First-principles data

1. Al4SnO8 in C2/m, +0.75% biaxial strain in the (001) plane: rigid-ion Morse (force field) V/N 10 A^3/atom
2. rhombohedral Mo3N2 in #160: PBEsol ΔHf -0.4 eV per atom
3. tetragonal VCdO3 in #99: MACE-MPA-0 (machine-learned potential) V/N 13 A^3/atom [measured: VCdO3 (Pnma): volume 13.39 Å³/atom (diffraction)]
4. Pb4SnSe3Te2 in Cm: GFN1-xTB (tight binding) V/N 27 A^3/atom
5. hexagonal ordered W0.5Mo0.5S2 in #187, +1% biaxial strain in the (0001) plane: PBE+D3(BJ) (remark: without LO-TO splitting) highest-frequency Γ mode without LO–TO splitting 463 cm^-1
6. trigonal Pb2Si4C5Ge in #156: rev-vdW-DF2 density ρ 6.277 g/cm^3, mean NN distance 2.023 angstrom, unit-cell parameter a 3.191 angstrom, unit-cell parameter c 19.79 angstrom, average distance from the Pb site to its first coordination shell 2.253 angstrom
7. rhombohedral Ga2In2NAs3 in #160: PBE ΔHf -0.1 eV per atom
8. Ti2ZnSn in Pmmm, at 3 GPa: PET-OMat-S (machine-learned potential) lowest zone-centre optic mode frequency (negative when imaginary) 111.7 cm^-1
9. trigonal ordered MoS1.5Te0.5 in #156, +1% uniaxial strain along [11-20]: HSE06 calculated band gap 0.5 eV
10. cubic Al2LuLaO6 in #225: RPBE harmonic average of the effective mass of holes over crystal directions 0.821 m_e
11. HfVS2Se2, free-standing 2D crystal, +1% biaxial strain in its plane: PBE mean NN distance 2.490 angstrom, geometric thickness (center to center of the outermost atoms) 3.287 angstrom, shortest V nearest-neighbour distance 2.420 angstrom
12. rhombohedral Al3ScO6 in #146, +3.6% uniaxial strain along [0001]: PBEsol strain-induced change in total energy 11.45 meV/atom, uniaxial stress (tension positive) 11.10 GPa
13. AuAsO2 in R-3m: PBEsol unit-cell parameter a 3.235 angstrom, unit-cell parameter c 18.77 angstrom, density ρ 8.903 g/cm^3, mean NN distance 2.067 angstrom
14. tetragonal PbSi5Ge6 in #115: PET-OMAD-S (machine-learned potential) ΔHf 0.1 eV per atom
15. monoclinic V3MoO8 in #12, +0.75% biaxial strain in the (001) plane: HSE06 calculated band gap 0.0 eV
16. cadmium thiogallate (CdGa2S4): HSE06@PBE calculated min. direct gap 3.269 eV [measured: smallest direct gap 3.25 eV (thiogallate, 300 K, forbidden transition, optical)]